compound, space group, functional, energy of formation [eV per atom], expt.
Cu2 Mn3 O8, #12, r2SCAN, -1.61, -
cubic CsPbI3, -, r2SCAN+rVV10, -1.14, CsPbI3 (Pnma): formation enthalpy = -538.9 kJ/mol (solution calorimetry in DMSO)